| formula | symmetry | system | method | remark | calculated smallest direct gap [eV] | expt. |
|---|---|---|---|---|---|---|
| GeSi2N4 | P21/m | +1.5% biaxial strain in the (001) plane | DFT (PBE) | - | 3.776 | - |
| wurtzite-derived MgGeN2 | - | +3% biaxial strain in the (001) plane, other dimensions held | vdW-DF-cx | - | 2.309 | MgGeN2 (Pna21): band gap = 4.28 eV (film, optical transmittance) |
| ZnCd2MgO4 | Amm2 | - | PBE0@PBE | - | 2.570 | - |
| Zn3CdS3Se | P3m1 | +4.5% biaxial strain in the (0001) plane | PBE+D3(BJ) | - | 1.344 | - |
| Si-I | - | - | HSE06 hybrid DFT | - | 3.352 | smallest direct gap = 3.5 eV (298 K, at zone centre) |
| ilmenite-type MgSiO3 | - | -2% biaxial strain in the (0001) plane | DFT (PBEsol) | - | 6.116 | unstrained MgSiO3 (enstatite, Pbca): band gap = 8.8 eV (300 K, normal-incidence specular reflectance) |
| Ga4TeSeS2 | P3m1 | -3% biaxial strain in the (0001) plane, other dimensions held | PBE0 | - | 1.755 | - |
| SnI2 | - | atomically thin sheet | MS2 | - | 2.576 | - |
| GaAlN2 | P3m1 | - | HSE06 hybrid DFT | doubtful: the result may owe much to the strain of another method's geometry | 4.467 | - |
| CsO3Cl | Pmn21 | +3% biaxial strain in the (100) plane | HSE06@PBE | - | 7.055 | - |
| PbMgO3 | R3c | - | PBE0@PBE | - | 2.456 | - |
| WAl6O12 | R-3 | - | DFT (PBEsol) | - | 3.205 | - |